{"compound": "rutile GeO2", "space_group": "P42/mnm", "system": "Bi substituting for Ge, 1 in 8", "method": "DFT-PBE", "calculated max. energy gap near EF [eV]": 0.322, "calculated occupied-unoccupied gap [eV]": 0.000, "experiment": "undoped GeO2 (rutile, P42/mnm): optical gap 5.35 eV (direct-allowed transition)"}
{"compound": "triclinic Ge11Si", "space_group": "P1, No. 1", "system": "Si_Ge^{×} (site 3 of 11), 36 atoms/cell", "method": "LAK", "calculated max. energy gap near EF [eV]": 0.831, "calculated occupied-unoccupied gap [eV]": 0.831}
{"compound": "monoclinic HfO6Sr2Zr", "space_group": "C2/m, No. 12", "system": "Li_i^{×}, 30 atoms/cell", "method": "DFT-PBE", "calculated max. energy gap near EF [eV]": 3.977, "calculated occupied-unoccupied gap [eV]": 0.000}
{"compound": "hexagonal CaHgOS", "space_group": "P63mc, No. 186", "system": "In_Ca, (0001) biaxial strain ε∥ = +1.6% (ordered-cell indexing), 1 of 8 sublattice sites", "method": "WC", "calculated max. energy gap near EF [eV]": 0.322, "calculated occupied-unoccupied gap [eV]": 0.000}
{"compound": "tetragonal Br4Cu2Hg", "space_group": "I-42m, No. 121", "method": "hybrid DFT (HSE06)", "calculated max. energy gap near EF [eV]": 1.527, "calculated occupied-unoccupied gap [eV]": 1.527}
{"compound": "Ga2BiSe4", "space_group": "P4/nnc", "system": "neutral Bi vacancy, 28-atom cell", "method": "PBE0", "remark": "doubtful: the moment doesn't fit the electron count, so bands are partly filled on this k-mesh", "calculated max. energy gap near EF [eV]": 1.685, "calculated occupied-unoccupied gap [eV]": 0.000, "net spin magnetic moment per cell [Bohr magnetons]": 0.500, "largest single-site spin moment (m_max) [Bohr magnetons]": 0.073}
{"compound": "zinc-blende ZnS", "space_group": "F-43m", "method": "mBJ", "calculated max. energy gap near EF [eV]": 3.631, "calculated occupied-unoccupied gap [eV]": 3.631, "experiment": "band gap 3.6 eV (sphalerite, at Γ)"}
{"compound": "monoclinic S7SeSn2Zr2", "space_group": "Cm, No. 8", "system": "V_Zr^{×} (next to 5 S and 1 Se), 24 atoms/cell", "method": "DFT (r2SCAN)", "calculated max. energy gap near EF [eV]": 0.971, "calculated occupied-unoccupied gap [eV]": 0.971}
{"compound": "orthorhombic BC2N", "space_group": "P2221, No. 17", "system": "P_N, 1-in-8 doping, with -0.8% equibiaxial strain parallel to (010)", "method": "PBE0@PBE", "calculated max. energy gap near EF [eV]": 3.235, "calculated occupied-unoccupied gap [eV]": 3.235, "experiment": "undoped BC2N (phase not stated): band gap 2.1 eV (indirect, high-resolution EELS)"}
{"compound": "tetragonal ITl", "space_group": "I4/mmm, No. 139", "system": "(001) biaxial strain, ε∥ = +1%", "method": "hybrid DFT (HSE06)", "calculated max. energy gap near EF [eV]": 2.937, "calculated occupied-unoccupied gap [eV]": 2.937, "experiment": "unstrained ITl (Cmcm): band gap 2.87 eV (single crystal, 2 K, polarised reflectance)"}
{"compound": "monoclinic Al2As5GaIn2", "space_group": "Cm, No. 8", "system": "Ga_In^{×} (site 2 of 2), 30 atoms/cell", "method": "HSE06@PBE", "calculated max. energy gap near EF [eV]": 0.927, "calculated occupied-unoccupied gap [eV]": 0.927}
{"compound": "W2S3Se", "space_group": "P3m1", "system": "As substituting for S (site 2 of 3), 1 in 12", "method": "mBJ", "calculated max. energy gap near EF [eV]": 0.563, "calculated occupied-unoccupied gap [eV]": 0.000}